First-principles data

When TaNb$_2$P$_3$ (P$\bar{3}$m1, #164) is calculated with LDA (VWN), the N(E) within ~0.2 eV of E$_F$ is 0.731 states/eV per atom. When Hf$_2$SnGeO$_8$ (Immm, #71) is calculated with HSE06@PBE, the calculated E$_g$^dir is 3.808 eV. We ran GFN1-xTB (tight binding) on VTiCN (R3m, #160) (+1.2% [0001] uniaxial strain) and found that its atomic volume is 8.8 Å³/atom. When Mg$_2$GeSiO$_6$ (R3, #146) (strained +1.5% in shear between [11$\bar{2}$0] and [0001]) is calculated with PBE, the strain-induced change in total energy is 0.571 meV/atom and the shear stress τ is 1.276 GPa. When SrSe (Fm$\bar{3}$m, #225) (constrained to the SrS lattice) is calculated with PBE0@PBE, the calculated E$_g$^dir is 4.259 eV. As measured, unstrained SrSe (Fm-3m) has a smallest direct gap of 4.47 eV (single crystal, optical spectra). We ran PBEsol on HfSi2C3 (I-4m2) and found that its ΔE$_f$ is -0.05 eV/atom. When cassiterite (SnO$_2$) (+1% equibiaxial strain in (001)) is calculated with PBE, the atomic volume is 12.8 Å³/atom. In the lab, unstrained SnO2 (P42/mnm) shows a volume of 11.92 Å³/atom (diffraction). We ran PBEsol on Si2CGe (R3m) (+0.5% uniaxial strain along [0001]) and found that its N(E) within ~0.2 eV of E$_F$ is 0.225 states/eV per atom. We ran MACE-MPA-0 (machine-learned potential) on RbHSO$_4$ (P2$_1$/c, #14) (remark: without LO-TO splitting) and found that its maximum zone-center phonon frequency (no LO-TO splitting) is 2839 cm-1. When a sheet of ZrMo$_2$O$_8$ (uniaxially strained in-plane by +3.2%, normal to a shortest lattice vector, remaining dimensions unchanged) is calculated with PBEsol, the ionisation energy is 8.76 eV. We ran PBE on AuSn$_8$Sb (C222, #21) (-1.5% equibiaxial strain in (001)) and found that its distance from Au to its farthest first-shell neighbor is 2.934 Å and its ε$_⊥$ (normal to the (001) plane) is 1.727 %. When La3TaO7 (C2221) (on the lattice of Y3TaO7) is calculated with PBEsol, the directionally averaged hole effective mass (harmonic mean) is 2.342 m0.